Computed values

When orthorhombic Cu$_3$ScO$_6$ (Cmmm) is calculated with Meep, on r2SCAN+U with the gap of HSE06, the extinction ratio of the wire-grid polariser at a wavelength of 248 nm is 14.8 dB and the wire grid polarizer transmission (248 nm) is 39 %.
We ran r2SCAN with the coupling to phonons on orthorhombic NdSb$_2$ (Cmce) and found that its r2SCAN Sommerfeld coefficient is 2.65 mJ/(mol K²).
We ran the Boltzmann equation for a metal (on r2SCAN's electron-phonon coupling, with PBEsol's spin-orbit correction) on Li2PtGe (F-43m) (spin-orbit: if heavy) and found that its phonon contribution to the electrical resistivity at 300 K is 12.99 μΩ-cm, its electrical resistivity due to phonon scattering at 300 K in the direction of highest conductivity (r²SCAN plus any spin-orbit coupling correction) is 12.99 μΩ-cm, its maximum-to-minimum directional resistivity ratio from r2SCAN with any spin-orbit coupling correction is 1.00, its electron mean free path λ at 300 K (r2SCAN, with any SOC correction) is 7.1 nm, its Drude relaxation time at 300 K (r2SCAN, with any spin-orbit correction) is 7.1 fs and its line resistivity at 8 nm linewidth and 300 K (square cross-section, r2SCAN with any spin-orbit coupling correction) is 23.9 μΩ-cm.
When monoclinic SmBiAl$_2$Mo$_2$O$_{12}$ (P2$_1$) (temperature: 300) is calculated with Boltzmann equation in the hybrid HSE06, the orientationally averaged κ$_{ph}$ at T = 300 K from the BTE with HSE06 force constants is 2.33 W/m-K, the lowest principal lattice thermal conductivity (LTC) at 300 K from an HSE06 phonon BTE calculation is 1.76 W/m-K, the max-to-min anisotropy ratio of the phonon thermal conductivity at 300 K from HSE06 BTE calculations is 1.53, the mean relative phonon linewidth at 300 K (BTE, HSE06) is 2.71 % and the proportion of lattice thermal conductivity due to interband phonon tunnelling at 300 K (Boltzmann transport, HSE06) is 32.93 %.
When cubic Y$_2$Ru (Fm$\bar{3}$m) (no spin) is calculated with r2SCAN, the cell volume per atom is 25.6 Å³/atom.
We ran r2SCAN+D4 on orthorhombic GeSbSe (Pnna) and found that its formation energy from the elements is -0.15 eV atom⁻¹.
We ran r2SCAN on V2B3 (Cmcm) and found that its formation energy from the elements is -0.85 eV atom⁻¹. In the lab, it shows a formation enthalpy of -0.71551 eV/atom (298 K).
We ran r2SCAN+U on orthorhombic HoCuO$_3$ (Pnma) (plane: (0 1 0)) (remark: 4f levels left out) and found that its strain-induced band-gap shift ΔE$_g$ (1% in-plane tension) is -98 meV.
We ran r2SCAN on cubic Cu$_2$Ag$_6$Zn$_3$Si$_2$ (I$\bar{4}$3m) and found that its compression modulus is 110 GPa.
We ran G₀W₀@r2SCAN, before the exciton on chalcopyrite Ga$_{0.5}$Al$_{0.5}$P and found that its calculated G₀W₀ quasiparticle gap (excitonic effects neglected) is 2.52 eV.
When hexagonal Li$_6$BeO$_4$ (P6$_3$mc) is calculated with r2SCAN, quasi-harmonic to first order, the average linear CTE at 300 K (r2SCAN) is 17.3 10⁻⁶/K, the r2SCAN Grüneisen parameter γ at 300 K is 1.27 and the isochoric temperature derivative of pressure at 300 K from r2SCAN is 4.68 MPa/K.
When hexagonal SrMg$_2$Cd$_3$ (P6/mmm) is calculated with r2SCAN, the cell volume per atom is 25.2 Å³/atom.
When monoclinic CaNi$_2$O$_4$ (P2$_1$/m) is calculated with r2SCAN, the calculated smallest direct band-gap energy E$_g$,dir is 0.47 eV.
When tetragonal Ca$_4$MgS$_5$ (I4/m) is calculated with r2SCAN, the elastic shear modulus is 44 GPa and the Young's modulus is 107 GPa.
When ZnGa2GeP4 (I-4) is calculated with r2SCAN, the elastic shear modulus is 57 GPa and the Young's modulus is 139 GPa.
We ran rev-vdW-DF2 on Li3GaGe2 (Cmcm) and found that its mass per unit volume is 3.91 g/cm^3, its energy above the convex hull of competing phases is 50 meV per atom and its total DOS at the Fermi energy is 0.24 per eV per atom.
We ran HSE06 on Zn4Ta2O9 (P-3c1) and found that its calculated energy band gap is 4.81 eV.
We ran r2SCAN+rVV10 on cubic ordered Mg$_{0.75}$Cd$_{0.25}$Se (P$\bar{4}$3m) and found that its κ$_{ph}$,a (300 K, r2SCAN BTE) is 8.50 W/m-K, its lattice contribution to the thermal conductivity along b at 300 K (Boltzmann transport, r2SCAN meta-GGA) is 8.50 W/m-K, its lattice thermal conductivity κ$_L$ in the c direction at 300 K from the phonon BTE with the r2SCAN functional is 8.50 W/m-K, its Λ$_{50}$ at 300 K (phonon BTE, r2SCAN) is 92.7 nm, its average LTC at 300 K excluding isotope scattering, from r2SCAN Boltzmann transport calculations is 8.86 W/m-K and its r2SCAN BTE 4ph share of heat-carrying phonon scattering at T = 300 K is 17.2 %.
When hexagonal ordered CdSe$_{0.75}$S$_{0.25}$ (P6$_3$mc) is calculated with r2SCAN, the magnetic moment is 0.00 μB/atom.
We ran r2SCAN on monoclinic BaS$_2$ (C2/c) and found that its cell volume per atom is 29.8 Å³/atom. Experimentally, BaS2 (C2/c) has a volume of 29.04 Å³/atom (diffraction).
When Sn3S4 (Pm-3m) is calculated with r2SCAN+rVV10, the mass per unit volume is 4.91 g/cm^3, the energy above the convex hull of competing phases is 222 meV per atom, the cohesive energy is 3.54 eV atom⁻¹ and the total DOS at the Fermi energy is 0.46 per eV per atom.
When tetragonal YAgGa$_6$ (P4/mmm) is calculated with r2SCAN, the mass per unit volume is 6.68 g/cm^3, the energy above the convex hull of competing phases is 56 meV per atom, the cohesive energy is 3.25 eV atom⁻¹ and the total DOS at the Fermi energy is 0.17 per eV per atom.
When Ga3AsS3 (R3m) is calculated with a fit to the RPA's screening (on r2SCAN's bands), the inverse screening length is 1.25 Å⁻¹.
We ran r2SCAN on cubic NbMo (Pm$\bar{3}$m) and found that its magnetic moment is 0.00 μB/atom.